We ran PBEsol on AlPd$_{2}$Si$_{2}$ (space group P$\bar{3}$m1) and found that its formation energy is -0.41 eV/atom.
When stage-2 lithiated graphite (LiC$_{12}$) is calculated with PET-OMat-S (machine-learned potential) (remark: doubtful: it includes the strain energy of another functional's geometry), the formation energy is -0.14 eV/atom.
When Al$_{5}$P$_{3}$As$_{2}$ (space group R3m) is calculated with PBEsol (remark: doubtful: it includes the strain energy of another functional's geometry), the formation energy is -0.51 eV/atom.
We ran MACE-MPA-0 (machine-learned potential) on Zn$_{5}$CdS$_{5}$Te (space group P3m1) and found that its formation energy is -0.68 eV/atom.
We ran PBE on yttrium tantalate (space group P2$_{1}$) and found that its formation energy is -3.23 eV/atom. As measured, YTaO4 (M' monoclinic, P2/c) has a formation enthalpy of -2067 kJ/mol, or -3.571 eV/atom (powder, 298 K, oxide melt solution calorimetry with literature oxide enthalpies).
When ZrTi2NiSi4 (space group Pm) is calculated with PBEsol (remark: doubtful: it includes the strain energy of another functional's geometry), the formation energy is -0.65 eV/atom.
When thortveitite-type Mg2As2O7 (space group C2/m) is calculated with r2SCAN, the formation energy is -2.09 eV/atom.
When ZnPbS$_{2}$ (space group P$\bar{4}$m2) is calculated with SCAN (remark: doubtful: it includes the strain energy of another functional's geometry), the formation energy is -0.55 eV/atom.
When NiPtCoFe$_{3}$ (space group P4mm) is calculated with PBEsol, the formation energy is -0.04 eV/atom.
We ran revTPSS on a sheet of Sb4Se3Te3 (remark: doubtful: it includes the strain energy of another functional's geometry) and found that its formation energy is -0.20 eV/atom.
When SnGe$_{4}$C (space group P3m1) is calculated with PET-OMat-S (machine-learned potential), the formation energy is 0.52 eV/atom.
When Ga$_{6}$ZrBa (space group P4/mmm) is calculated with PBEsol, the formation energy is -0.27 eV/atom.
We ran LDA on CaCu5-type Cu$_{5}$Y (space group P6/mmm) (remark: doubtful: it includes the strain energy of another functional's geometry) and found that its formation energy is -0.19 eV/atom.
We ran r2SCAN on Zr3SiO8 (space group P2/m) and found that its formation energy is -3.41 eV/atom.
When TiTaAlC (space group P-3m1) is calculated with PBE (remark: doubtful: it includes the strain energy of another functional's geometry), the formation energy is -0.68 eV/atom.
We ran PBE on PdSi$_{2}$ (space group P6$_{3}$/mmc) and found that its formation energy is 0.13 eV/atom.
When SnPb5C4Ge2 (space group P3m1) is calculated with PBE, the formation energy is 1.05 eV/atom.
When rock-salt scandium mononitride (space group Fm$\bar{3}$m) is calculated with r2SCAN, the formation energy is -2.22 eV/atom. Experiment gives it a formation enthalpy of -1.48 eV/atom (298 K).
We ran r²SCAN+rVV10 on CsCoCl3 (space group P63/mmc) (spins ferromagnetic) (remark: doubtful: it includes the strain energy of another functional's geometry) and found that its formation energy is -1.63 eV/atom.
When AlIn$_{4}$P$_{4}$Sb (space group Cm) is calculated with PBE, the formation energy is -0.24 eV/atom.
We ran LDA on GaAu$_{2}$ (space group P6$_{3}$/mmc) (remark: doubtful: it includes the strain energy of another functional's geometry) and found that its formation energy is -0.08 eV/atom.
When 2H-TaSe2 (space group P63/mmc) is calculated with PBE+D3(BJ), the formation energy is -0.80 eV/atom.
We ran LDA on AlSc$_{2}$N$_{3}$ (space group C2/m) and found that its formation energy is -2.00 eV/atom.
We ran PET-OMat-S (machine-learned potential) on C$_{2}$GeSi (space group R3m) and found that its formation energy is 0.07 eV/atom.